{"formula": "Bi2Ge4Te5Se2", "sg": "Cm", "xc": "HSE", "theoretical bandgap energy [eV]": 0.88}
{"formula": "Ba2Al6SnTe12 (barium aluminum tin telluride)", "sg": "C2", "xc": "r²SCAN", "theoretical bandgap energy [eV]": 2.01}
{"formula": "InGaAl2N4 (indium gallium aluminum nitride)", "sg": "P-4m2", "xc": "r²SCAN", "theoretical bandgap energy [eV]": 2.19}
{"formula": "K2Ge2TaNbO10", "sg": "Pna21", "case": "start: r²SCAN", "xc": "GW (G0W0 from r2SCAN)", "theoretical bandgap energy [eV]": 5.93}
{"formula": "BaGe2Te3Se2", "sg": "Fd-3m", "xc": "G0W0 with spin-orbit coupling", "theoretical bandgap energy [eV]": 1.50}
{"formula": "CaMgSn intermetallic", "sg": "F-43m", "xc": "HSE", "theoretical bandgap energy [eV]": 0.97}
{"formula": "Sn(BF4)2", "sg": "P4/nnc", "xc": "HSE06+D3", "theoretical bandgap energy [eV]": 7.14}
{"formula": "Be2GeB2O7", "sg": "Imm2", "xc": "HSE", "theoretical bandgap energy [eV]": 4.47}
{"formula": "CaNb2O6 (calcium niobium oxide)", "sg": "Pbcn", "xc": "HSE", "theoretical bandgap energy [eV]": 5.34}
{"formula": "Cu3Sn2Si3P6", "sg": "I-43m", "xc": "HSE", "theoretical bandgap energy [eV]": 0.54}
{"formula": "Gd2Y2HO4TeF", "sg": "I-4m2", "xc": "HSE", "theoretical bandgap energy [eV]": 2.03}
{"formula": "LuTiTaO6 (lutetium titanium tantalum oxide)", "sg": "Pna21", "xc": "HSE", "theoretical bandgap energy [eV]": 4.95}
{"formula": "BaCeN2 (barium cerium nitride)", "sg": "P63/mmc", "xc": "r²SCAN", "theoretical bandgap energy [eV]": 0.95}
{"formula": "Na2B14P2O4N15H3", "sg": "P-1", "xc": "r2SCAN+rVV10", "theoretical bandgap energy [eV]": 4.88}
{"formula": "Bi6MoO12 (bismuth molybdenum oxide)", "sg": "R-3", "xc": "HSE", "theoretical bandgap energy [eV]": 2.70}
{"formula": "Ni3Te4 (nickel telluride)", "sg": "R-3m", "xc": "r2SCAN+rVV10", "theoretical bandgap energy [eV]": 0.00}
{"formula": "TiSiO4", "sg": "Cmmm", "xc": "r²SCAN", "theoretical bandgap energy [eV]": 1.49}
{"formula": "Ag2HfTiO2(AsO4)2", "sg": "Pna21", "xc": "HSE", "theoretical bandgap energy [eV]": 4.03}
{"formula": "Rb4PbTiO6 (rubidium lead titanium oxide)", "sg": "C2/m", "xc": "r2SCAN+U", "theoretical bandgap energy [eV]": 2.33}
{"formula": "LiSi11B6", "sg": "P-1", "xc": "r²SCAN", "theoretical bandgap energy [eV]": 0.29}
{"formula": "La3Y9Sc7Al12SbO48", "sg": "R3", "xc": "r²SCAN", "theoretical bandgap energy [eV]": 2.44}
{"formula": "LaBiV2O8", "sg": "I-4", "xc": "HSE", "theoretical bandgap energy [eV]": 3.94}
{"formula": "PbSnO3 (lead tin oxide)", "sg": "R-3", "xc": "r2SCAN+rVV10", "theoretical bandgap energy [eV]": 3.41, "experimental value": "PbSnO3 (Fd-3m): band gap = 2.8 eV (powder, UV-vis diffuse reflectance)"}
{"formula": "MnGe3O8", "sg": "Immm", "xc": "HSE", "theoretical bandgap energy [eV]": 2.50}